Task: estimate the PBE result for Ba2NaOsO6 [Fm-3m, no. 225].
Answer: volume 15 A^3/atom
When it is measured, the volume is 14.23 Å³/atom (diffraction).

Q: What does r²SCAN give for Ti3V2Ge3 [P6_3/mcm, no. 193] (uniaxial strain ε = -0.8% along [0001])?
A: The lattice constant a is 7.436 Å, the unit-cell edge length c is 4.992 Å, the calculated density is 6.438 g cm⁻³, the average nearest-neighbor distance ⟨dNN⟩ is 2.549 Å, the shortest V–X distance (X in the first shell) is 2.496 Å and the largest V–ligand distance in the first coordination shell is 2.605 Å.

Q: What does PBEsol give for Zr4GeO10 [Immm, no. 71]?
A: The volume is 11 A^3/atom.

Q: What does SevenNet-l3i5 (machine-learned potential) give for GeO [Cmce, no. 64] (remark: doubtful: it includes the strain energy of another functional's geometry)?
A: The enthalpy of formation is -1.0 eV/atom.
When GeO (phase not stated) is measured, the formation enthalpy is -261.9 kJ/mol, or -1.357 eV/atom (298.15 K, brown form).

Task: estimate the PBEsol result for L12 Fe3Ga (+3% [001] uniaxial strain, lateral dimensions fixed).
Answer: average nearest-neighbor distance ⟨dNN⟩ 2.548 Å, shortest Ga–X distance (X in the first shell) 2.548 Å and largest Ga–ligand distance in the first coordination shell 2.586 Å

Task: estimate the GFN1-xTB (tight binding) result for TiMoS4 [P-6m2, no. 187] (remark: doubtful: it relaxed to a cell whose proportions differ from the given one's by over 8%).
Answer: lowest zone-center optical phonon frequency (negative if imaginary) 16.44 cm^-1

Task: estimate the PBEsol result for ordered Zn0.75Hg0.25Se [Pm, no. 6] (-1.5% (010) biaxial strain).
Answer: hole conductivity effective mass (directional harmonic mean) 0.153 m_e, energy relative to the unstrained structure 3.552 meV atom⁻¹ and average in-plane normal stress (+ tensile, − compressive) -1.497 GPa

Task: estimate the r²SCAN+D3(BJ)-ATM result for LuNaSSe [I4_1md, no. 109] (uniaxial strain ε = +1.5% along [110]).
Answer: lowest zone-center optical phonon frequency (negative if imaginary) 59.82 cm^-1, average ε∞ 5.594 and orientationally averaged refractive index in the long-wavelength limit 2.365

Q: What does PBE give for Sr2ZrSnO6 [P4/mmm, no. 123]?
A: The c33 is 288.8 GPa and the c44 is 76.82 GPa.

Task: estimate the revTPSS result for Ag2HgSi [F-43m, no. 216].
Answer: volume 18 A^3/atom

Task: estimate the SevenNet-0 (machine-learned potential) result for PdNi3Ge4 [Pm, no. 6] (uniaxial strain ε = -0.75% along [001]).
Answer: volume 14 A^3/atom

Task: estimate the r²SCAN result for SiO2 [I41/amd].
Answer: lowest zone-center optical phonon frequency (negative if imaginary) 355.1 cm^-1 and average ε∞ 3.073
When SiO2 (phase not stated) is measured, the electronic permittivity is 2.3 (square of refractive index).

Task: estimate the PET-OMat-S (machine-learned potential) result for MoSi3C4 [P3m1, no. 156].
Answer: lowest zone-center optical phonon frequency (negative if imaginary) 100.7 cm^-1

Task: estimate the PBE result for In3GaO6 [R3] (-2.4% uniaxial strain along [0001]).
Answer: energy relative to the unstrained structure 4.132 meV atom⁻¹ and longitudinal stress in uniaxial tension (+) or compression (−) -4.067 GPa

Q: What does MACE-MPA-0 (machine-learned potential) give for CdP2O6 [C2/c, no. 15]?
A: The volume is 14 A^3/atom.
Measurements on CdP2O6 (Pbca) find a volume of 12.86 Å³/atom (diffraction).

Task: estimate the PBEsol result for HgSnN2 [R3m, no. 160] (uniaxial strain ε = -1.2% along [11-20]).
Answer: density of electronic states g(E) within roughly 0.2 eV on either side of the Fermi level 0.239 states/eV per atom, Fermi velocity averaged over the Fermi surface 1.860 10⁵ m/s, energy relative to the unstrained structure 0.506 meV atom⁻¹ and longitudinal stress in uniaxial tension (+) or compression (−) -0.846 GPa